Calculated properties

compound, space group, case, method, remark, mean atomic volume [A^3/atom], experimental value
Ba2LaO6Ru, R-3, (0001) in-plane biaxial strain of -1.5%, DFT-HSE06, not the ground state, 15.4, unstrained Ba2LaO6Ru (P-1): volume 15.59 Å³/atom (diffraction)
chalcopyrite copper indium ditelluride, -, (110) in-plane biaxial strain of -1.5%, DFT-HSE06, -, 30.0, unstrained CuInTe2 (I-42d): volume 29.33 Å³/atom (diffraction)